Computed values

According to HSE12s+SOC, Ti2Ag2C [R-3m, rhombohedral] has a theoretical bandgap of 0.00 eV.

According to r²SCAN, In4Sn [C2/m, monoclinic] has a unit cell dimension a of 5.587 Å, a unit-cell edge length b of 3.490 Å, a unit-cell edge length c of 13.59 Å, a mass density of 7.244 g/cm³, a mean nearest-neighbor separation of 3.260 Å and a conventional unit-cell parameter β of 90.52 degrees.

At the HSE level, MgAu5As [P4/mmm, tetragonal] (on the lattice of MgPt5As) shows a frequency of the lowest Γ-point optical mode (negative values denote imaginary frequencies) of 71.01 cm⁻¹.

At the r²SCAN level, ScAlF6 [Fm-3m] shows a frequency of the lowest Γ-point optical mode (negative values denote imaginary frequencies) of -35.75 cm⁻¹.

According to MACE-MPA-0 (machine-learned potential), Sr2IrPdN2 [Pmmm, orthorhombic] has a modulus of rigidity (Hill average) of 34.29 GPa, a Hill Young's modulus EH of 89.43 GPa, a Poisson's ratio from the Hill-averaged bulk and shear moduli of 0.304, a longitudinal wave velocity of the polycrystalline aggregate of 4.092 km/s, a shear sound speed (polycrystalline) of 2.171 km/s and a Debye temperature from elastic constants of 270.2 K.

At the LAK level, SnVSe2Te2 [P3m1, trigonal] shows a DOS within ~0.2 eV of EF of 0.401 states/eV per atom, a spin polarisation in the vicinity of the Fermi level of 24.97 % and a highest spin moment of any atom of 1.288 μ_B.

According to r²SCAN, ordered Sc0.25In0.25Al0.5N [P-4m2, tetragonal] has a unit cell dimension a of 3.281 Å, a unit-cell edge length c of 9.359 Å, a mass density of 4.446 g/cm³, a mean nearest-neighbor separation of 1.971 Å, a minimum first-shell coordination distance d_min of Sc of 2.085 Å and a distance from scandium to the furthest atom in its first coordination sphere of 2.085 Å.

According to HSE, Gd2AsO2 [I4/mmm] has a frequency of the lowest Γ-point optical mode (negative values denote imaginary frequencies) of 66.77 cm⁻¹.

At the rVV10 level, SbI3Br2Cl6 [P-1, triclinic] (at 4.5 GPa) shows a cell volume per atom of 26.5 Å3/atom.

At the HSE level, ordered AlP0.5As0.5 [R-3m, rhombohedral] shows a frequency of the lowest Γ-point optical mode (negative values denote imaginary frequencies) of 80.30 cm⁻¹.

According to GGA-PBEsol, HfIrCu [Cmcm, orthorhombic] has a DOS within ~0.2 eV of EF of 0.574 states/eV per atom.

According to r²SCAN, ordered Cs0.4Rb0.6H [C2/m, monoclinic] (remark: doubtful) has an electron band mass of 0.54 m₀.

At the GAM level, ordered In0.75Al0.25As0.5Sb0.5 [Pmm2, orthorhombic] (+3% uniaxial strain along [010]) shows a theoretical bandgap of 0.00 eV.

At the GGA-PBEsol level, MnCuZn6 [P4/mmm] (+2% biaxial strain in the (001) plane) shows a frequency of the lowest Γ-point optical mode (negative values denote imaginary frequencies) of 103.1 cm⁻¹.

According to HSE, LiCu3SSe [P3m1, trigonal] has a theoretical minimum direct energy gap of 2.098 eV and an orientationally averaged effective hole mass (harmonic average) of 0.644 m₀.

According to HSE, Al2BAs3 [I-4m2] (+1.5% biaxial strain in the (001) plane, other dimensions held) has a theoretical minimum direct energy gap of 1.567 eV.

At the HSE level, ordered Sn0.25Si0.125Ge0.625 [Cm, monoclinic] (+1% biaxial strain in the (001) plane) shows a theoretical bandgap of 0.37 eV.

At the HSE level, Mn3Co4Ge [I4/mmm, tetragonal] (+1.6% biaxial strain in the (100) plane) shows a theoretical bandgap of 0.00 eV.

At the MACE-MPA-0 (machine-learned potential) level, ZnRuAs [P-62m, hexagonal] (remark: without LO-TO splitting) shows a maximum zone-center phonon frequency (no LO-TO splitting) of 261 cm⁻¹.

At the GGA-PBEsol level, Hf4GaPC2 [P-6m2] shows a heat of formation of -0.98 eV per atom.

In the lab, GaSb (sphalerite, F-43m) shows a band gap of 0.72 eV. According to HISS, rock-salt gallium antimonide has a theoretical bandgap of 0.00 eV.

At the PET-OMat-S (machine-learned potential) level, BiSbV2O8 [P2, monoclinic] (+1.5% biaxial strain in the (100) plane) shows a strain energy of 0.846 meV atom⁻¹ and a mean in-plane stress (negative in compression) of 0.482 GPa.

According to GGA-PBEsol, ordered Ba0.5Sr0.5YSe3 [Cm, monoclinic] has an ε(0) of 14.7.

Experiment gives unstrained Y2C (R-3m) a volume of 22.71 Å³/atom (diffraction). At the r²SCAN+D3(BJ)-ATM level, anti-CdCl2-type diyttrium carbide (-1.6% biaxial strain in the (0001) plane) shows a cell volume per atom of 22.3 Å3/atom.

At the EAM (force field) level, Pt2AuCu [P4mm, tetragonal] (remark: without LO-TO splitting) shows a maximum zone-center phonon frequency (no LO-TO splitting) of 198 cm⁻¹.

According to GGA-PBEsol, Ca3Fe2PbO9 [P-3m1, trigonal] has a shear sound speed (polycrystalline) of 3.197 km/s and a Debye temperature from elastic constants of 454.6 K.

According to LDA, ordered Sn0.125Si0.875 [P-4m2, tetragonal] has a theoretical bandgap of 0.19 eV.

According to PET-OMAD-S (machine-learned potential), TaW7 [P4/mmm, tetragonal] has a modulus of rigidity (Hill average) of 111.3 GPa, a Hill Young's modulus EH of 294.9 GPa, a C11 of 429.8 GPa, a C12 of 198.8 GPa, a C13 of 209.4 GPa and a C33 of 419.8 GPa.

According to r²SCAN, Ni3Au3Ag2 [Fmm2, orthorhombic] (remark: doubtful) has a magnetic moment of 0.20 μB per atom.

At the evGW0@PBEsol level, ordered Mg0.125Cd0.875S [P3m1, trigonal] shows a theoretical bandgap of 2.12 eV.

At the vdW-DF-cx level, Mn2FeZn [P4/mmm, tetragonal] shows a cell volume per atom of 11.7 Å3/atom.

According to PET-OMat-S (machine-learned potential), SrLaNO [R3m] has a cell volume per atom of 18.4 Å3/atom.